crystal & space group & case & experiment & method & remark & result \\
\hline
CaPt$_{12}$Zn$_3$(1 1 0) & Im$\bar{3}$m, no. 229 & - & - & DFT-r2SCAN & - & surface energy 1.7 J/m² \\
Lu$_2$O$_7$Sc$_3$ & C2/m, no. 12 & - & - & DFT-r2SCAN & - & formation energy -3.7 eV per atom \\
Na2PtCuSn2 & P21/m & (10-1) surface & - & RPBE & - & adsorption energy of O by RPBE 0.50 eV; adsorption energy of CO by RPBE -0.82 eV; adsorption energy of O less that of CO by RPBE 1.32 eV \\
Ag$_{12}$Cd$_5$GdInSe$_{12}$Sn$_5$Te$_{12}$ & C2, no. 5 & - & - & r2SCAN+rVV10 & - & formation energy -0.4 eV per atom \\
ScCo2P2 & I4/mmm & - & - & DFT-r2SCAN & - & bulk modulus 177 GPa \\
TiO$_2$ (titanium dioxide) & P$\bar{1}$, no. 2 & point defect He$_\text{i}$ & - & DFT-r2SCAN & - & binding energy of one added He atom -0.60 eV; volume that one added He atom takes up 9.5 Å³; change of the cell's net moment with one He atom added 0.00 μB \\
Al$_2$FeOs$_2$Sc & P$\bar{3}$m1, no. 164 & - & - & DFT-r2SCAN & - & density 10.30 g/cm³; energy above competing phases 144 meV/atom; cohesive energy 5.71 eV/atom; states at Fermi level 0.28 per eV per atom \\
B$_3$Re$_4$V(1 0 1) & I4/mcm, no. 140 & - & - & DFT-PBEsol & - & surface energy 3.2 J/m² \\
Al$_5$LiTe$_8$ & P$\bar{4}$2m, no. 111 & - & - & DFT-r2SCAN & - & net magnetic moment 0.0 μB per atom \\
Bi$_{24}$HfPb$_3$S$_4$Se$_{12}$Te$_{12}$ & Cm, no. 8 & - & - & DFT-r2SCAN & - & volume 33 Å³ per atom \\
GeSi17C18 & Cm & - & - & HSE06+D3 & - & formation energy -0.3 eV per atom \\
AsCd$_3$Te$_2$(1 0 0) & Cmc2$_1$, no. 36 & - & - & r2SCAN+rVV10 & - & surface energy 0.4 J/m² \\
Be$_{10}$S$_{13}$Zn$_3$ & P6$_3$, no. 173 & - & - & DFT-r2SCAN & - & volume 16 Å³ per atom \\
cubic AlPt$_3$(1 1 1) & - & - & - & RPBE & on (111), O next to Al, H to Pt & barrier to splitting gaseous H2O in RPBE 0.27 eV; barrier to splitting adsorbed H2O in RPBE 0.49 eV; transition-state energy for splitting H2O in RPBE 0.27 eV; energy of H2O's fragments side by side in RPBE -0.16 eV \\
KNaNb$_2$O$_6$ (potassium sodium niobate) & P4mm, no. 99 & (2 2 1) facet & - & DFT-r2SCAN & - & surface energy 1.1 J/m² \\
K$_2$Si$_4$Zn & P$\bar{4}$m2, no. 115 & - & - & DFT-HSE06 & - & theoretical least direct gap 2.14 eV; density 1.61 g/cm³; energy above competing phases 128 meV/atom \\
anti-CdCl2-type diyttrium carbide & - & - & - & r2SCAN+rVV10 & - & formation energy -0.4 eV per atom \\
α′-gallium(III) sulfide & Cc, no. 9 & carriers: holes & - & DFT-HSE06 & - & hole mass in HSE06, in the lightest direction 0.57 mₑ; hole mass in HSE06, in the heaviest direction 7.74 mₑ; assured density-of-states mass of the holes in HSE06 2.32 mₑ; complexity factor of the holes in HSE06 2.9; assured complexity factor of the holes in HSE06 2.7; least vertical distance from the holes' band to the next, near its edge, in HSE06 0.51 eV \\
BGe$_{30}$Ni$_{26}$Pt$_6$Sb & Pm, no. 6 & - & - & DFT-r2SCAN & - & net magnetic moment 0.0 μB per atom \\
K3W4O12 & Im-3m & - & - & DFT-r2SCAN & with most of the surface rearranged & flatness of the equilibrium shape 1; elongation of the equilibrium shape 1 \\
Ba3AlO & Imma & - & - & SCAN & - & volume 32 Å³ per atom \\
CIr$_3$Zr$_5$(11$\bar{2}$2) & P6$_3$/mcm, no. 193 & - & - & DFT-r2SCAN & - & work function 3.7 eV \\
Ge$_3$La$_3$Sr$_2$ & P6$_3$/mcm, no. 193 & - & - & r2SCAN+rVV10 & - & theoretical band gap 0.0 eV \\
TaWB2 & Pmmn & - & Ta0.5W0.5B (alloy, Cmcm): bulk modulus = 337 GPa (radial X-ray diffraction in a diamond-anvil cell) & DFT-r2SCAN & - & bulk modulus 328 GPa \\